Relaxed structures from a DFT study of interstitial Au in GeO2 (P3121)

They can include metastable forms and reference structures, such as a clean host or a free molecule. Learned potentials proposed many of the starting structures, and made any amorphous part.

A periodic cell (AuGe24O48, charge +3), relaxed in r2SCAN with forces of up to 0.46 eV/Å left:
73
Lattice="-4.9875 -8.6387 0 -9.9751 0 0 0 0 -11.3487" pbc="T T T"
Ge -11.239 -2.229 -11.305
Ge -6.179 -1.93 -11.319
O -9.083 -4.755 -10.777
O -4.175 -4.641 -10.808
O -7.233 -0.488 -10.845
O -1.285 -0.593 -10.559
Ge -9.091 -0.548 -10.407
O -14.244 -7.445 -10.278
O -8.553 -7.427 -10.023
O -11.365 -3.421 -10.039
Au -11.504 -7.448 -9.929
O -6.313 -2.965 -9.927
Ge -10.08 -4.435 -9.367
Ge -5.251 -4.282 -9.421
Ge -2.533 -0.027 -9.34
O -6.295 -5.625 -8.982
O -9.187 -1.569 -9.024
O -3.576 -1.397 -9.035
O -11.014 -5.892 -8.807
O -11.402 -8.329 -8.172
O -4.258 -3.926 -8.019
O -6.572 -8.221 -7.945
O -9.221 -4.027 -7.907
Ge -3.559 -2.383 -7.554
Ge -6.027 -6.597 -7.521
Ge -8.652 -2.381 -7.537
Ge -10.915 -6.914 -7.192
O -6.938 -2.482 -7.199
O -4.311 -6.744 -7.145
O -1.89 -2.629 -7.063
O -9.215 -6.958 -6.864
O -4.428 -1.593 -6.238
O -6.794 -5.864 -6.109
O -9.406 -1.647 -6.13
O -11.823 -5.992 -6.024
Ge -6.104 -1.844 -5.774
Ge -3.585 -6.133 -5.661
Ge -1.115 -1.891 -5.656
Ge -8.421 -6.141 -5.495
O -6.719 -0.24 -5.308
O -1.785 -0.33 -5.197
O -9.194 -4.621 -5.056
O -4.141 -4.55 -5.131
O -6.339 -2.876 -4.359
O -13.815 -7.27 -4.333
O -11.308 -2.926 -4.236
O -8.699 -7.195 -4.109
Ge -12.712 -8.553 -3.872
Ge -7.745 -8.637 -3.769
Ge -5.305 -4.208 -3.847
Ge -10.303 -4.268 -3.734
O -6.39 -5.545 -3.433
O -3.879 -1.27 -3.309
O -8.793 -1.21 -3.293
O -11.376 -5.531 -3.105
O -11.668 -8.272 -2.459
O -6.694 -8.28 -2.381
O -9.369 -3.855 -2.272
O -4.47 -3.849 -2.32
Ge -6.101 -6.654 -2.103
Ge -8.575 -2.339 -1.987
Ge -11.027 -6.742 -1.893
Ge -3.794 -2.293 -1.893
O -4.369 -6.756 -1.705
O -6.964 -2.607 -1.387
O -2.112 -2.605 -1.405
O -9.396 -6.956 -1.307
O -6.767 -6.034 -0.572
O -9.501 -1.743 -0.454
O -4.549 -1.517 -0.468
O -11.972 -6.379 -0.324
Ge -3.829 -6.201 -0.147
Ge -8.406 -6.275 -0.004

A periodic cell (AuGe54O108, charge +3), relaxed in r2SCAN:
163
Lattice="7.4813 -4.3193 -11.3487 0 8.6387 -11.3487 7.4813 4.3193 11.3487" pbc="T T T"
O 7.95 5.897 -18.254
O 7.828 2.756 -17.986
Ge 6.077 3.217 -18.002
O 5.784 4.246 -16.647
Au 8.369 2.837 -16.069
O 6.681 1.826 -15.642
O 3.705 5.743 -15.584
O 8.444 5.787 -15.493
Ge 7.278 0.21 -15.167
Ge 4.765 4.403 -15.184
O 8.71 3.267 -14.153
Ge 9.192 5.013 -14.142
O 5.933 4.736 -13.886
O 8.409 0.432 -13.798
O 10.832 4.967 -13.612
Ge 6.391 6.324 -13.299
Ge 11.582 6.522 -13.163
Ge 8.945 1.844 -12.956
O 5.641 1.759 -12.777
O 8.2 5.968 -12.84
O 3.226 6.09 -12.802
O 5.72 6.804 -11.763
O 10.643 7.097 -11.761
O 8.062 2.558 -11.628
Ge 6.338 2.326 -11.254
Ge 3.995 6.699 -11.332
Ge 9 6.726 -11.277
O 8.175 8.202 -10.892
O 8.298 -0.339 -10.835
O 5.772 3.911 -10.762
O 10.732 3.894 -10.835
O 3.474 8.308 -10.849
O 13.38 8.272 -10.751
O 8.746 -3.011 -10.025
O 8.645 5.542 -10.044
O 3.679 5.635 -9.959
O 13.758 5.639 -9.96
O 6.086 1.176 -9.943
O 11.219 1.304 -9.88
Ge 7.222 -0.077 -9.46
Ge 9.612 4.159 -9.503
Ge 7.184 8.62 -9.46
Ge 12.176 8.555 -9.519
Ge 2.353 8.664 -9.535
Ge 4.699 4.3 -9.41
O 1.29 7.287 -9.162
O 6.268 -1.519 -9.029
O 8.563 2.862 -8.981
O 3.645 2.965 -8.974
O 6.106 7.321 -8.968
O 11.034 7.317 -9.036
O 10.528 4.621 -8.058
O 8.235 8.974 -8.088
O 8.134 0.285 -7.99
O 5.606 4.744 -7.966
O 13.232 8.871 -7.955
O 3.193 8.983 -8.014
Ge 1.464 6.164 -7.836
Ge 11.06 6.217 -7.633
Ge 6.347 -2.343 -7.495
Ge 3.828 1.931 -7.545
Ge 8.777 1.867 -7.523
Ge 6.196 6.335 -7.501
O 12.781 6.091 -7.184
O 10.463 1.679 -7.063
O 5.511 1.752 -7.063
O 2.952 5.923 -6.988
O 7.859 6.076 -6.993
O 5.446 -1.594 -6.21
O 3.023 2.663 -6.158
O 7.997 2.657 -6.157
O 12.964 2.702 -6.223
O 10.371 7.032 -6.248
O 5.336 7.159 -6.178
O 10.494 -1.775 -6.076
Ge 3.777 -1.846 -5.667
Ge 1.345 2.462 -5.679
Ge 6.31 2.497 -5.679
Ge 11.291 2.485 -5.725
Ge 8.82 -1.892 -5.608
Ge 3.709 6.798 -5.623
Ge 8.725 6.794 -5.638
O 10.655 4.062 -5.262
O 3.191 -0.267 -5.197
O 8.184 -0.305 -5.211
O 0.733 4.055 -5.236
O 5.711 4.079 -5.195
O 8.147 8.383 -5.178
O 2.605 8.12 -5.145
O 6.164 1.455 -4.252
O 11.167 1.487 -4.27
O 1.148 1.441 -4.248
O 3.66 5.751 -4.204
O 8.664 5.755 -4.217
O 6.175 10.112 -4.185
Ge 2.219 0.131 -3.769
Ge 7.24 0.16 -3.78
Ge 12.253 0.19 -3.813
Ge 4.729 4.421 -3.763
Ge 9.717 4.405 -3.8
Ge 7.222 8.772 -3.721
O 11.308 7.331 -3.368
O 3.711 3.073 -3.282
O 8.717 3.062 -3.265
O 13.635 3.297 -3.269
O 6.187 -1.16 -3.234
O 11.222 -1.116 -3.204
O 6.198 7.433 -3.222
O 13.305 0.574 -2.451
O 8.324 0.427 -2.417
O 3.271 0.453 -2.39
O 10.813 4.735 -2.449
O 5.766 4.765 -2.378
O 8.336 9.085 -2.383
Ge 3.947 2.003 -1.902
Ge 8.944 1.995 -1.878
Ge 13.915 2.142 -1.943
Ge 6.447 6.307 -1.886
Ge 11.443 6.288 -1.934
Ge 9.015 10.638 -1.921
O 0.624 1.856 -1.474
O 5.621 1.735 -1.427
O 10.606 1.705 -1.36
O 8.123 6.014 -1.44
O 5.747 10.496 -1.387
O 3.166 6.016 -1.313
O 8.11 2.63 -0.458
O 3.143 2.67 -0.47
O 13.105 2.717 -0.478
O 10.619 6.972 -0.532
O 8.258 11.316 -0.463
O 5.664 6.98 -0.438
Ge 1.461 2.428 -0.032
Ge 6.425 2.409 -0.004
Ge 11.441 2.435 0.012
Ge 8.951 6.681 -0.034
Ge 4.024 6.679 0.095
Ge 6.607 11.06 0.055
O 8.281 8.244 0.437
O 5.765 3.951 0.526
O 10.767 3.968 0.52
O 6.194 1.332 1.381
O 11.307 1.368 1.443
O 8.716 5.651 1.38
Ge 7.221 8.523 1.809
Ge 4.754 4.26 1.939
Ge 9.722 4.307 1.906
O 6.143 7.252 2.342
O 3.668 2.962 2.438
O 8.687 2.959 2.36
O 8.223 8.936 3.218
O 5.748 4.642 3.345
O 10.711 4.665 3.327
Ge 3.85 1.905 3.839
Ge 8.819 1.918 3.779
Ge 6.334 6.24 3.792
O 10.486 1.668 4.317
O 8.009 6.057 4.284
O 5.51 1.674 4.352
O 8.01 2.649 5.166
Ge 6.347 2.457 5.701
O 5.707 4.045 6.118
O 8.719 3.071 8.064

A periodic cell (AuGe54O108, charge +3), relaxed in r2SCAN with forces of up to 0.19 eV/Å left:
163
Lattice="7.4813 -4.3193 -11.3487 0 8.6387 -11.3487 7.4813 4.3193 11.3487" pbc="T T T"
O 8.057 5.941 -18.395
O 8.205 2.641 -17.455
Ge 6.551 2.413 -16.916
O 5.823 3.963 -16.516
O 3.689 5.63 -15.636
O 8.675 5.627 -15.629
O 6.281 1.369 -15.524
Ge 4.728 4.298 -15.168
Ge 9.743 4.323 -15.158
Ge 7.223 -0.059 -15.111
O 8.659 3.044 -14.565
O 11.084 7.393 -14.508
O 8.18 0.338 -13.654
O 5.716 4.672 -13.744
O 10.758 4.661 -13.74
Ge 6.312 6.287 -13.408
Ge 8.905 1.87 -13.3
Ge 11.425 6.211 -13.271
O 8.05 6.133 -13.035
O 5.52 1.65 -12.853
O 3.172 6.034 -12.776
O 5.682 6.9 -11.874
O 7.966 2.518 -11.787
O 10.458 6.587 -11.718
Ge 8.621 6.725 -11.506
Ge 4 6.693 -11.362
Ge 6.185 2.078 -11.322
O 10.272 3.78 -10.886
O 13.263 8.211 -10.875
O 8.252 -0.441 -10.821
O 3.376 8.233 -10.811
O 8.33 8.269 -10.783
O 6.151 3.718 -10.611
Ge 8.423 3.719 -10.434
O 8.214 5.454 -10.306
O 3.871 5.521 -10.052
O 8.716 -3.078 -9.976
O 6.033 0.992 -9.986
Au 10.924 5.503 -9.995
O 11.161 1.332 -9.893
O 13.774 5.629 -9.933
Ge 12.307 8.614 -9.465
Ge 7.207 -0.216 -9.419
Ge 4.898 4.282 -9.389
Ge 2.31 8.593 -9.448
Ge 7.22 8.701 -9.437
O 6.197 -1.577 -8.978
O 8.329 2.798 -8.998
O 3.845 2.934 -9.022
O 1.285 7.238 -8.971
O 6.196 7.34 -8.987
O 11.359 7.128 -8.907
O 11.037 4.665 -8.23
O 8.156 0.245 -8.004
O 0.822 4.663 -7.975
O 5.871 4.721 -8.004
O 13.18 8.867 -7.968
O 3.269 8.987 -8.022
O 8.225 9.031 -8.033
Ge 8.771 1.841 -7.572
Ge 3.905 1.906 -7.572
Ge 6.437 6.331 -7.553
Ge 6.373 -2.517 -7.493
Ge 1.491 6.232 -7.533
Ge 11.516 6.118 -7.309
O 10.475 1.701 -7.173
O 5.582 1.738 -7.075
O 3.18 6.014 -7.085
O 8.139 6.136 -7.141
O 13.201 5.97 -6.936
O 5.554 -1.735 -6.155
O 8.045 2.641 -6.185
O 12.985 2.627 -6.2
O 3.064 2.667 -6.22
O 10.541 -1.7 -6.135
O 5.634 6.985 -6.127
O 10.592 6.967 -6.11
Ge 11.306 2.357 -5.753
Ge 3.872 -1.925 -5.674
Ge 8.863 -1.934 -5.669
Ge 1.413 2.393 -5.679
Ge 6.368 2.454 -5.665
Ge 3.954 6.726 -5.664
Ge 8.879 6.757 -5.667
O 10.688 3.958 -5.305
O 8.244 -0.361 -5.18
O 3.275 -0.345 -5.196
O 3.289 8.287 -5.187
O 8.281 8.324 -5.16
O 0.777 3.955 -5.149
O 5.772 4.026 -5.148
O 11.104 1.341 -4.317
O 1.24 1.36 -4.259
O 6.179 1.39 -4.274
O 8.66 5.65 -4.311
O 3.713 5.71 -4.237
O 6.202 10.015 -4.22
Ge 9.676 4.279 -3.882
Ge 2.278 0.024 -3.786
Ge 7.203 0.045 -3.813
Ge 12.159 0.039 -3.777
Ge 7.265 8.689 -3.757
Ge 4.754 4.371 -3.745
O 6.085 -1.266 -3.407
O 8.667 2.936 -3.368
O 11.164 7.277 -3.365
O 3.701 3.037 -3.291
O 13.64 2.964 -3.265
O 6.202 7.375 -3.262
O 8.737 11.633 -3.306
O 10.685 4.627 -2.466
O 13.189 0.345 -2.378
O 3.289 0.38 -2.381
O 8.169 0.367 -2.361
O 8.288 9.023 -2.354
O 5.703 4.773 -2.306
Ge 11.298 6.194 -1.993
Ge 8.846 1.939 -1.918
Ge 13.855 1.893 -1.87
Ge 3.906 1.957 -1.908
Ge 8.98 10.581 -1.916
Ge 6.355 6.34 -1.846
O 10.51 1.636 -1.409
O 0.574 1.666 -1.412
O 5.584 1.749 -1.426
O 3.038 5.947 -1.354
O 8.011 6.067 -1.334
O 5.559 10.281 -1.311
O 3.081 2.624 -0.493
O 13.024 2.557 -0.458
O 8.063 2.683 -0.518
O 10.598 6.87 -0.522
O 5.462 7.104 -0.484
O 8.158 11.275 -0.504
Ge 1.421 2.325 -0.008
Ge 11.34 2.309 -0.001
Ge 6.388 2.456 -0.026
Ge 3.863 6.64 0.036
Ge 8.925 6.718 0.026
Ge 6.517 10.995 0.007
O 10.746 3.878 0.505
O 5.724 4.004 0.496
O 8.357 8.302 0.536
O 11.152 1.181 1.373
O 6.205 1.375 1.365
O 8.753 5.666 1.428
Ge 4.73 4.295 1.926
Ge 9.744 4.292 1.899
Ge 7.338 8.616 1.943
O 3.678 2.973 2.401
O 8.675 2.985 2.384
O 6.252 7.301 2.368
O 5.733 4.678 3.319
O 10.765 4.657 3.297
Ge 3.884 1.922 3.813
Ge 8.851 1.965 3.814
Ge 6.383 6.244 3.786
O 5.56 1.69 4.298
O 10.527 1.695 4.279
O 8.043 6.002 4.298
O 8.034 2.67 5.209
Ge 6.364 2.41 5.698
O 5.665 3.953 6.173

A periodic cell (AuGe24O48, atomic moments summing to 0.8 μB), relaxed in r2SCAN with forces of up to 0.11 eV/Å left:
73
Lattice="-4.9875 -8.6387 0 -9.9751 0 0 0 0 -11.3487" pbc="T T T"
Ge -8.745 -6.269 -11.321
Ge -3.644 -6.185 -11.332
Ge -11.017 -2.056 -11.227
O -6.785 -0.389 -10.924
O -9.471 -4.784 -10.795
O -4.227 -4.621 -10.807
O -1.632 -0.42 -10.842
O -8.795 -7.392 -9.969
O -13.826 -7.347 -10.021
O -6.29 -2.952 -9.92
O -11.421 -3.033 -9.803
Ge -7.772 -0.025 -9.508
Ge -2.707 -0.035 -9.489
Ge -5.264 -4.282 -9.408
Ge -10.348 -4.349 -9.338
O -6.278 -5.651 -8.965
O -3.725 -1.389 -9.026
O -11.396 -5.679 -8.876
O -8.833 -1.309 -8.948
O -11.719 -8.335 -8.115
O -6.743 -8.282 -8.052
O -9.224 -3.966 -8.031
O -4.245 -3.953 -8.006
Ge -6.103 -6.717 -7.566
Ge -8.597 -2.384 -7.568
Ge -3.521 -2.402 -7.601
Ge -11.128 -6.787 -7.529
O -9.425 -6.941 -7.114
O -4.427 -6.949 -7.082
O -6.916 -2.641 -7.097
O -1.884 -2.666 -7.019
O -4.347 -1.608 -6.26
O -6.934 -6.029 -6.167
O -9.413 -1.635 -6.195
O -11.912 -6.105 -6.108
Ge -6.02 -1.85 -5.795
Ge -8.623 -6.224 -5.714
Ge -13.593 -6.321 -5.641
Ge -11.055 -1.911 -5.635
O -6.64 -0.266 -5.341
O -9.26 -4.664 -5.216
O -4.187 -4.729 -5.166
O -1.688 -0.33 -5.133
O -13.793 -7.442 -4.286
O -8.827 -7.286 -4.311
O -6.072 -2.808 -4.326
O -11.231 -2.941 -4.212
Ge -7.682 -0.132 -3.913
Ge -7.747 -8.566 -3.79
Ge -10.216 -4.314 -3.765
Ge -5.164 -4.192 -3.806
O -8.4 -1.724 -3.648
O -11.304 -5.635 -3.325
O -6.389 -5.383 -3.342
O -3.7 -1.295 -3.24
O -11.711 -8.318 -2.482
O -6.82 -7.989 -2.382
O -9.198 -4.019 -2.363
O -4.172 -3.914 -2.374
Ge -11.134 -6.74 -1.964
Ge -6.311 -6.357 -1.901
Ge -8.573 -2.412 -1.905
Ge -3.546 -2.356 -1.835
Au -9.627 -0.278 -1.708
O -9.472 -6.97 -1.421
O -4.618 -6.658 -1.411
O -6.876 -2.701 -1.424
O -1.889 -2.647 -1.322
O -11.97 -6.079 -0.549
O -4.424 -1.668 -0.47
O -7.093 -5.832 -0.433
O -9.271 -2.257 -0.131
Ge -6.11 -1.958 -0.028

A periodic cell (AuGe24O48, charge -1), relaxed in r2SCAN with forces of up to 0.46 eV/Å left:
73
Lattice="-4.9875 -8.6387 0 -9.9751 0 0 0 0 -11.3487" pbc="T T T"
Ge -6.129 -1.81 -11.344
O -8.711 -0.709 -11.186
O -9.244 -4.786 -10.876
O -4.312 -4.611 -10.862
Ge -10.211 -1.532 -10.75
O -1.56 -0.354 -10.73
O -6.337 -0.245 -10.562
O -8.722 -7.373 -9.959
O -6.397 -2.979 -10.005
O -13.71 -7.065 -9.861
O -10.969 -2.884 -9.821
Ge -12.864 -8.637 -9.669
Ge -5.354 -4.283 -9.47
Ge -10.133 -4.377 -9.397
Ge -2.725 -0.079 -9.446
O -6.352 -5.664 -8.998
O -3.741 -1.438 -8.992
O -11.28 -5.616 -8.946
O -9.035 -1.231 -8.864
O -12.056 -8.263 -8.065
O -9.037 -4.023 -8.061
O -6.823 -8.293 -7.977
O -4.364 -3.964 -8.03
Ge -11.276 -6.78 -7.602
Ge -6.193 -6.701 -7.575
Ge -8.652 -2.374 -7.562
Ge -3.644 -2.433 -7.539
O -6.932 -2.435 -7.232
O -9.605 -7.122 -7.109
O -4.56 -6.948 -6.999
O -1.99 -2.71 -6.995
O -12.03 -5.991 -6.201
O -7.097 -6.013 -6.231
O -4.474 -1.685 -6.169
O -9.442 -1.838 -6.082
Ge -8.744 -6.397 -5.75
Ge -6.174 -1.87 -5.748
Ge -3.704 -6.219 -5.645
Ge -11.128 -2.013 -5.599
O -9.439 -4.836 -5.345
O -4.339 -4.649 -5.158
O -6.767 -0.315 -5.177
O -1.749 -0.428 -5.138
O -6.573 -3.045 -4.497
O -8.848 -7.412 -4.308
O -13.789 -7.268 -4.226
O -11.276 -3.068 -4.189
Ge -5.523 -4.315 -3.873
Ge -12.78 -8.637 -3.771
Ge -10.199 -4.42 -3.817
Ge -2.798 -0.073 -3.75
O -6.404 -5.793 -3.458
O -11.217 -5.765 -3.274
O -3.821 -1.421 -3.316
O -8.887 -1.269 -3.28
O -8.933 -4.049 -2.658
O -11.741 -8.366 -2.359
O -6.764 -8.297 -2.364
O -4.854 -3.836 -2.356
Ge -6.112 -6.707 -1.974
Ge -11.037 -6.841 -1.885
Ge -3.689 -2.534 -1.893
Ge -8.707 -2.423 -1.944
O -4.421 -6.834 -1.47
O -9.36 -7.022 -1.417
O -7.082 -2.507 -1.319
Au -11.979 -3.899 -1.078
O -10.187 -2.344 -1.014
O -4.5 -1.615 -0.584
O -11.866 -6.142 -0.456
O -6.898 -6.02 -0.541
Ge -8.542 -6.328 -0.01
Ge -3.657 -6.17 -0.019

A periodic cell (AuGe54O108, charge -1), relaxed in r2SCAN with forces of up to 0.11 eV/Å left:
163
Lattice="7.4813 -4.3193 -11.3487 0 8.6387 -11.3487 7.4813 4.3193 11.3487" pbc="T T T"
O 8.019 2.581 -17.48
Ge 6.336 2.35 -17.022
O 5.699 3.92 -16.554
O 6.152 1.288 -15.625
O 8.649 5.62 -15.646
O 3.742 5.678 -15.556
Ge 9.69 4.29 -15.151
Ge 7.22 -0.031 -15.149
Ge 4.721 4.282 -15.129
O 8.643 2.967 -14.655
O 11.135 7.297 -14.673
O 6.161 7.292 -14.595
O 5.783 4.603 -13.756
O 8.216 0.348 -13.742
O 10.683 4.68 -13.745
Ge 11.3 6.253 -13.255
Ge 8.85 1.915 -13.25
Ge 6.352 6.184 -13.235
O 5.519 1.65 -12.763
O 2.974 5.82 -12.81
O 8.021 6.011 -12.723
O 8.015 2.6 -11.854
O 5.446 6.713 -11.805
O 10.496 6.948 -11.846
Ge 6.349 2.334 -11.364
Ge 3.762 6.427 -11.375
Ge 13.811 6.675 -11.372
Ge 11.346 2.395 -11.345
Ge 8.825 6.731 -11.32
O 8.211 -0.364 -10.91
O 5.725 3.902 -10.869
O 10.681 3.955 -10.858
O 2.982 7.951 -10.881
O 13.216 8.252 -10.871
O 8.192 8.291 -10.843
O 8.747 -2.938 -10.054
O 6.177 1.289 -9.952
O 11.193 1.326 -9.953
O 13.634 5.61 -9.975
O 3.592 5.477 -9.92
O 8.642 5.656 -9.928
Ge 7.237 -0.036 -9.479
Ge 9.68 4.317 -9.455
Ge 2.124 8.619 -9.458
Ge 12.206 8.639 -9.474
Ge 4.752 4.244 -9.439
Ge 7.335 8.773 -9.358
O 6.195 -1.361 -8.979
O 3.728 2.909 -8.963
O 8.649 2.977 -8.966
O 11.168 7.302 -8.987
O 1.021 7.371 -8.911
O 6.206 7.454 -8.943
O 8.246 0.34 -8.076
O 5.76 4.738 -8.088
O 10.695 4.685 -8.056
O 3.235 8.992 -8.137
O 13.214 8.989 -8.066
O 3.349 0.325 -8.043
O 8.456 8.889 -7.979
Ge 6.369 -2.405 -7.568
Ge 8.871 1.909 -7.575
Ge 1.32 6.25 -7.572
Ge 6.373 6.317 -7.604
Ge 11.336 6.251 -7.578
Ge 3.929 1.895 -7.535
O 3.025 6.086 -7.172
O 8.052 -2.655 -7.108
O 10.553 1.692 -7.108
O 5.618 1.753 -7.088
O 8.028 6.015 -7.084
O 13.011 5.997 -7.093
O 5.506 10.246 -7.048
O 10.615 10.285 -6.989
O 10.528 -1.717 -6.213
O 3.075 2.636 -6.185
O 13.035 2.638 -6.178
O 5.525 6.948 -6.187
O 10.53 6.938 -6.165
O 5.61 -1.702 -6.136
O 8.092 2.599 -6.148
Ge 8.866 -1.96 -5.697
Ge 1.409 2.383 -5.68
Ge 11.361 2.382 -5.697
Ge 3.845 6.704 -5.73
Ge 8.851 6.711 -5.688
Ge 3.936 -1.918 -5.622
Ge 6.417 2.39 -5.643
O 3.275 -0.352 -5.184
O 8.249 -0.403 -5.172
O 0.749 3.948 -5.209
O 10.72 3.944 -5.199
O 3.215 8.267 -5.211
O 8.221 8.278 -5.196
O 5.817 3.964 -5.145
O 6.144 1.217 -4.363
O 3.608 5.588 -4.398
O 1.201 1.318 -4.293
O 11.163 1.317 -4.304
O 8.666 5.645 -4.291
O 6.182 10.024 -4.295
Ge 7.221 -0.035 -3.777
Ge 12.194 -0.023 -3.819
Ge 2.303 0.054 -3.755
Ge 4.686 4.308 -3.818
Ge 9.68 4.289 -3.812
Ge 7.168 8.65 -3.831
O 3.655 2.952 -3.42
O 13.67 2.945 -3.331
O 8.645 2.956 -3.326
O 6.114 7.346 -3.334
O 11.146 7.283 -3.298
O 8.729 11.668 -3.295
O 8.227 0.349 -2.384
O 13.204 0.327 -2.413
O 3.342 0.423 -2.389
O 10.689 4.649 -2.405
O 5.544 4.841 -2.384
O 8.151 9.002 -2.413
Ge 8.81 1.939 -1.878
Ge 13.852 1.891 -1.924
Ge 4.07 2.011 -1.933
Ge 11.327 6.207 -1.905
Ge 6.304 6.323 -1.901
Ge 8.809 10.555 -1.939
O 5.816 2.321 -1.844
O 0.557 1.646 -1.438
O 10.517 1.697 -1.45
O 7.973 6.018 -1.416
O 3.045 6.06 -1.419
O 5.491 10.324 -1.422
O 3.012 2.879 -0.738
O 13.027 2.594 -0.535
O 10.501 6.901 -0.512
O 5.523 7.049 -0.489
O 8 11.225 -0.52
O 8.081 2.6 -0.437
Ge 1.438 2.441 -0.127
Ge 11.345 2.379 -0.052
Ge 6.345 2.344 -0.006
Ge 8.83 6.647 -0.005
Au 4.714 0.692 0.242
O 5.835 4.014 0.476
O 10.801 3.977 0.453
O 8.23 8.23 0.489
O 11.184 1.334 1.37
O 8.724 5.602 1.414
O 6.724 1.749 1.798
Ge 4.798 4.317 1.846
Ge 9.824 4.309 1.888
Ge 7.201 8.607 1.868
O 3.716 3.008 2.349
O 8.898 2.937 2.409
O 6.181 7.269 2.372
O 5.727 4.669 3.319
O 8.204 9 3.27
Ge 3.876 1.923 3.728
Ge 8.959 1.885 3.807
Ge 6.381 6.227 3.789
O 8.061 6.015 4.266
O 8.047 2.611 5.143
Ge 6.369 2.399 5.617
O 5.725 3.959 6.119

A periodic cell (AuGe54O108, charge -1), relaxed in r2SCAN:
163
Lattice="7.4813 -4.3193 -11.3487 0 8.6387 -11.3487 7.4813 4.3193 11.3487" pbc="T T T"
O 8.018 2.573 -17.441
Ge 6.335 2.337 -16.999
O 5.664 3.903 -16.572
O 8.428 5.541 -15.822
O 6.128 1.282 -15.599
O 3.638 5.633 -15.648
Ge 4.673 4.293 -15.169
Ge 9.51 4.309 -15.185
Ge 7.207 -0.026 -15.12
O 8.568 2.87 -14.752
O 11.149 7.195 -14.661
O 6.094 7.311 -14.674
O 5.673 4.668 -13.77
O 8.23 0.332 -13.727
O 10.203 4.77 -13.67
Ge 8.832 1.931 -13.281
Ge 6.278 6.246 -13.267
Ge 11.332 6.108 -13.221
O 5.563 1.686 -12.773
O 7.939 6.004 -12.788
O 2.997 6.117 -12.712
O 8.031 2.649 -11.876
O 5.501 6.922 -11.853
O 10.457 7.04 -11.939
Ge 8.834 -1.863 -11.363
Ge 6.358 2.414 -11.369
Ge 8.825 6.708 -11.436
Ge 3.824 6.843 -11.316
O 1.37 7.927 -11.156
O 8.152 -0.29 -10.929
O 5.703 3.976 -10.894
O 8.141 8.25 -10.909
O 10.742 3.879 -10.836
O 13.472 8.31 -10.779
O 3.714 8.417 -10.542
O 11.164 1.26 -9.977
O 6.151 1.377 -9.956
O 3.578 5.643 -10.009
O 8.674 5.641 -10.016
O 8.783 -2.738 -9.844
Ge 2.175 8.666 -9.62
Ge 7.171 0.015 -9.493
Ge 4.648 4.341 -9.52
Ge 9.68 4.306 -9.491
Ge 7.18 8.589 -9.479
Ge 12.285 8.573 -9.506
O 6.078 -1.285 -9.016
O 3.65 2.967 -9.028
O 8.637 2.977 -8.991
O 11.274 7.209 -9.045
O 6.15 7.259 -8.973
O 1.068 7.399 -8.831
O 8.186 0.359 -8.085
O 10.703 4.639 -8.085
O 5.623 4.669 -8.08
O 8.242 8.922 -8.1
O 0.946 4.639 -8.019
O 3.011 8.993 -8.026
O 13.156 9.02 -8.032
Ge 6.29 -2.347 -7.615
Ge 3.863 1.941 -7.606
Ge 8.845 1.914 -7.594
Ge 6.316 6.204 -7.572
Ge 11.39 6.187 -7.616
Ge 1.389 6.277 -7.506
O 7.977 -2.509 -7.191
O 5.533 1.686 -7.105
O 10.517 1.662 -7.105
O 7.987 5.857 -7.122
O 13.04 5.924 -7.06
O 3.07 6.086 -7.047
O 5.449 10.217 -7.046
O 5.496 -1.674 -6.186
O 10.471 -1.703 -6.175
O 3.055 2.645 -6.199
O 8.034 2.609 -6.186
O 13.016 2.578 -6.172
O 10.516 6.888 -6.25
O 5.555 6.935 -6.15
Ge 8.852 6.592 -5.77
Ge 3.83 -1.926 -5.686
Ge 8.782 -1.926 -5.743
Ge 11.347 2.31 -5.684
Ge 1.389 2.403 -5.682
Ge 6.359 2.373 -5.704
Ge 3.88 6.76 -5.633
O 8.155 8.151 -5.365
O 3.215 -0.357 -5.186
O 8.196 -0.359 -5.187
O 5.728 3.948 -5.233
O 10.731 3.889 -5.199
O 0.722 3.957 -5.196
O 3.246 8.304 -5.095
O 6.154 1.342 -4.286
O 11.154 1.253 -4.29
O 1.212 1.368 -4.264
O 8.696 5.601 -4.313
O 3.702 5.652 -4.264
O 6.232 9.868 -4.257
Ge 7.312 8.533 -3.865
Ge 12.167 -0.106 -3.777
Ge 2.229 0.018 -3.768
Ge 7.165 -0.017 -3.798
Ge 4.717 4.29 -3.827
Ge 9.728 4.268 -3.799
O 3.68 2.962 -3.332
O 8.662 2.959 -3.308
O 13.646 2.954 -3.312
O 6.281 7.204 -3.298
O 11.151 7.25 -3.335
O 8.652 11.66 -3.315
O 8.566 8.877 -2.678
O 8.171 0.34 -2.391
O 13.201 0.318 -2.403
O 3.243 0.373 -2.365
O 5.75 4.583 -2.414
O 10.736 4.639 -2.396
Ge 8.84 10.499 -1.995
Ge 3.861 1.95 -1.889
Ge 8.84 1.891 -1.909
Ge 13.839 1.88 -1.921
Ge 6.436 6.114 -1.921
Ge 11.372 6.211 -1.926
O 3.039 6.022 -1.455
O 0.554 1.721 -1.415
O 5.529 1.68 -1.395
O 10.518 1.67 -1.443
O 8.094 5.905 -1.395
Au 5.552 9.118 -1.057
O 7.378 10.623 -1.029
O 8.036 2.602 -0.508
O 13.014 2.587 -0.526
O 3.024 2.705 -0.536
O 5.587 6.79 -0.491
O 10.561 6.888 -0.506
Ge 11.351 2.32 -0.03
Ge 6.37 2.35 0.005
Ge 3.857 6.637 -0.024
Ge 8.903 6.626 0.006
O 5.747 3.929 0.475
O 10.727 3.881 0.499
O 8.223 8.182 0.47
Ge 7.321 11.454 0.558
O 11.181 1.205 1.324
O 8.691 5.59 1.414
O 6.211 1.358 1.451
O 6.549 10.128 1.511
Ge 4.741 4.265 1.89
Ge 9.729 4.252 1.905
Ge 7.366 8.635 1.958
O 8.671 2.935 2.376
O 3.712 2.951 2.393
O 6.218 7.379 2.412
O 5.77 4.687 3.26
O 10.729 4.67 3.297
Ge 3.779 1.851 3.779
Ge 8.824 1.857 3.769
Ge 6.378 6.251 3.773
O 10.505 1.691 4.259
O 8.048 6.014 4.27
O 7.974 2.54 5.151
Ge 6.309 2.286 5.671
O 5.706 3.862 6.164
